Computed values

The (100) surface of CuBiSF2 [Cmcm] (3.8 Å film) was studied in HSEsol, where its calculated lowest direct bandgap equals 3.719 eV. The (001) surface plane of CaF6Sn [Fm-3m] (4.2 Å film) was studied in DFT-LDA, where its calculated lowest direct bandgap equals 5.416 eV. A sheet of Mo2SeS3 [Pm] (1 layer) was studied in r²SCAN+D3(BJ), where its calculated lowest direct bandgap equals 1.744 eV. The (110) surface plane of F6Fr2InNa [Fm-3m] (9.5 Å film) was studied in hybrid DFT (HSE06), where its calculated lowest direct bandgap equals 6.773 eV. Within hybrid DFT (HSE06), the (100) surface plane of InSbSe3 [Pnma] (10.1 Å film) is found to have a calculated lowest direct bandgap of 1.527 eV. Experimentally, bulk InSbSe3 (Pnma) has a band gap of 0.92 eV (optical measurement). The (11-20) surface of La2CoAlO6 [R-3] (8.0 Å film) was studied in HISS, where its calculated lowest direct bandgap equals 4.094 eV. Within HISS, As2GaIn [P-4m2] is found to have a calculated lowest direct bandgap of 0.973 eV. Experimentally, Ga0.5In0.5As (alloy, F-43m) has a band gap of 0.72 eV (polycrystal, 300 K, direct, n = 5e16 to 2.5e18 cm-3, photoconductivity). Within vdW-DF-cx, a sheet of ScSbSe3 [P21/m] (2 layers) is found to have a calculated lowest direct bandgap of 0.956 eV. gamma′-GaSe [R-3m] was studied in PBEsol+D3, where its calculated lowest direct bandgap equals 0.641 eV. Measurements on GaSe (ε, P-6m2) find a smallest direct gap of 2.03 eV (single crystal, 300 K, from excitonic lineshape fit to absorption edge, E perpendicular to c, optical absorption). The (010) surface plane of GeMgN2 [P21/c] (9.8 Å film) was studied in hybrid DFT (HSE06), where its calculated lowest direct bandgap equals 3.487 eV. In the lab, GeMgN2 (Pna21) shows a band gap of 4.28 eV (film, optical transmittance). Within DFT-LDA, Cd3Mg2STe4 [R3m] is found to have a calculated lowest direct bandgap of 0.754 eV. Within EV93, InGaSSe [P2/m] is found to have a calculated lowest direct bandgap of 1.862 eV. Within HSEsol, the (010) surface plane of Cu2HgSeSiTe3 [Cm] (12.8 Å film) (remark: doubtful: the cells may differ in a second way, such as a distortion that only some of them made, so their differences needn't come from the stated change) is found to have a calculated lowest direct bandgap of 1.108 eV. Within DFT (PBEsol), t-HfO2 is found to have a calculated lowest direct bandgap of 4.654 eV. In experiments on HfO2 (monoclinic, P21/c), the smallest direct gap is 5.61 eV (powder, 300 K, diffuse reflectance). The (11-20) surface plane of CdGeO6Te [P312] (7.6 Å film) was studied in mBEEF, where its calculated lowest direct bandgap equals 1.111 eV. Within DFT (r2SCAN), the (001) surface plane of HgKS [C2/m] (7.1 Å film) is found to have a calculated lowest direct bandgap of 1.615 eV. Within HISS+SOC, Ba2SeTe [P4/mmm] is found to have a calculated lowest direct bandgap of 2.447 eV. Within hybrid DFT (HSE06), the (010) surface of GaAlBAs3 [Cm] (7.5 Å film) is found to have a calculated lowest direct bandgap of 1.251 eV. Ba2Ca2SbBiS [I4mm] was studied in HSEsol, where its calculated lowest direct bandgap equals 1.026 eV. The (001) surface plane of CaO2 [Immm] (6.8 Å film) was studied in SCAN+rVV10, where its calculated lowest direct bandgap equals 2.542 eV. stetindite (CeO4Si) was studied in HSEsol, where its calculated lowest direct bandgap equals 3.351 eV. The (001) surface plane of monazite-type O4SeSr (6.9 Å film) was studied in mBEEF, where its calculated lowest direct bandgap equals 4.643 eV. Within HSEsol, the (001) surface of Na4TlI5 [Immm] (11.5 Å film) is found to have a calculated lowest direct bandgap of 3.595 eV. Within r²SCAN+rVV10, ZnRe2O8 [P-3m1] is found to have a calculated lowest direct bandgap of 4.327 eV.